First-principles data

When Ba3I4O2Sr (space group Cm, No. 8) is calculated with HSE06@PBE, the theoretical bandgap is 4.36 eV.
We ran GW (G0W0 from PBE) on GeTi3O8 (space group P2/m) and found that its theoretical bandgap is 3.10 eV.
When GeCo (space group Pm-3m) (spins alternating (001) planes) is calculated with DFT (PBEsol), the theoretical bandgap is 0.00 eV. Experimentally, GeCo (P213) has a band gap of 0 eV (metallic, no gap).
When TiSi2C3 (space group P3m1) (at 20 GPa) is calculated with DFT-LDA, the theoretical bandgap is 0.00 eV.
We ran hybrid DFT (HSE06) on CuPt-ordered As2GaIn (space group R3m, No. 160) and found that its theoretical bandgap is 0.21 eV. In the lab, Ga0.5In0.5As (alloy) shows a band gap of 0.8 eV (polycrystal, 100 K, direct, n = 5e16 to 2.5e18 cm-3, photoconductivity).
We ran BLYP on scandium orthoaluminate perovskite ((001) plane strained biaxially by +2.4%, remaining dimensions unchanged) and found that its theoretical bandgap is 4.55 eV.
When Li2TaNbO6 (space group R-3) (at 7.5 GPa) is calculated with HSE06@PBE, the theoretical bandgap is 4.86 eV.
When halite (table salt) is calculated with GW (G0W0 from PBE), the theoretical bandgap is 8.14 eV. Experiment gives it a band gap of 9.0 eV.